First-principles data

Formula, Space group, Case, Theory, Remark, Result, observed
alpha-cristobalite SiO₂, -, -, non-SCC DFTB (tight binding), -, average volume per atom 13.5 Å^3/atom, volume = 14.35 Å³/atom (diffraction)
CrH2, Fm-3m, -, SevenNet-l3i5 (machine-learned potential), not the ground state, K_0 215 GPa, -
Sb₃AsSe₃, "R3m, no. 160", -, DFT-LDA, doubtful, electron effective mass 0.80 m₀, -
AlB₂P₂As, "Imm2, no. 44", -3% uniaxial strain along [010], GGA-PBEsol, -, ΔE vs. the undeformed cell 10.22 meV per atom; applied uniaxial stress (σ > 0 for tension) -7.416 GPa, -
CoPtCu, "I4mm, no. 107", -, LAK, -, net magnetic moment μ 0.77 μB/atom, -
Ti₃NiSi₄, "Pm, no. 6", -, GGA-PBEsol, -, DOS near E_F (about ±0.2 eV) 0.484 states/eV per atom, -
NiPtAg₂Co₄, "P4/mmm, no. 123", -, GGA-PBEsol, -, calculated VBM–CBM gap 0.00 eV, -
CsPbIClBr, "Pmmm, no. 47", +3% shear strain between [010] and [100], HSE06@PBE, -, calculated VBM–CBM gap 1.91 eV, -
rock-salt LiCl, -, "+3% biaxial strain in the (111) plane, other dimensions held", GGA-PBEsol, -, static relative permittivity 15.1, unstrained LiCl (Fm-3m): static permittivity = 11.95 (tabulated)
PbSnSeTe, P4/mmm, +1.2% shear strain between [110] and [001], GGA-PBEsol, -, ΔE vs. the undeformed cell 0.206 meV per atom; shearing stress 0.189 GPa, -
GdCo₅, "P6/mmm, no. 191", -, GGA-PBE, -, average volume per atom 13.9 Å^3/atom, volume = 14.16 Å³/atom (diffraction)
spinel Ni₂GeO₄, -, +0.8% biaxial strain in the (001) plane, GGA-PBEsol, -, calculated VBM–CBM gap 0.58 eV, -
Zr₂Ni₂Ge₃Si, "Pm, no. 6", -, LAK, doubtful: it includes the strain energy of another functional's geometry, E_form -0.34 eV atom⁻¹, -
CoFe, Pm-3m, at 6 GPa, r²SCAN, -, average volume per atom 11.2 Å^3/atom, CoFe (Pm-3m) at ambient pressure: volume = 11.66 Å³/atom (diffraction)
Hf₂TiTaN₄, "P2/m, no. 10", -, SCAN, doubtful: it includes the strain energy of another functional's geometry, E_form -1.71 eV atom⁻¹, -
4H-ZnS, -, +3.6% biaxial strain in the (0001) plane, revPBE, -, calculated VBM–CBM gap 1.84 eV, "unstrained ZnS (4H, P63mc): band gap = 3.85 eV"
In₃PAsSb, "P3m1, no. 156", -, GGA-PBEsol, "doubtful: the k-mesh, or the interpolation on it, may be too coarse", polycrystalline shear modulus in the Voigt-Reuss-Hill approximation 21.45 GPa; Young's modulus (Voigt–Reuss–Hill average) 56.64 GPa; elastic stiffness constant C11 82.36 GPa; elastic stiffness constant C12 42.99 GPa; ν_H 0.321; empirically predicted hardness H_V 3.238 GPa, -
Cd₃Hg₃Be₅ZnS₁₂, "P31m, no. 157", -3% biaxial strain in the (0001) plane, GLLB-SC, -, electron effective mass 0.22 m₀, -
B2 InBi, -, -, r²SCAN, doubtful: it includes the strain energy of another functional's geometry, relative energy vs. the P4/nmm polymorph 113.8 meV per atom, -
Eu₂SrPBi, "P4/mmm, no. 123", on the lattice of Ba2SrPBi, GGA-PBE, -, net magnetic moment μ 2.79 μB/atom, -
Cu₂CoSnS₄, "Fmm2, no. 42", +1% uniaxial strain along [001], SevenNet-0 (machine-learned potential), -, ΔE vs. the undeformed cell 0.212 meV per atom; applied uniaxial stress (σ > 0 for tension) 0.348 GPa, -
InAl₂N₃, "P6₃mc, no. 186", -, r²SCAN, -, reciprocal of the direction-averaged inverse hole effective mass 0.772 m₀, -
cuprite-type Ag₂O, -, -1.5% biaxial strain in the (001) plane, GGA-PBEsol, -, average volume per atom 17.3 Å^3/atom, unstrained Ag2O (Pn-3m): volume = 17.50 Å³/atom (diffraction)
WMoP2I2, P-6m2, -, rev-vdW-DF2, -, E_form 0.07 eV atom⁻¹, -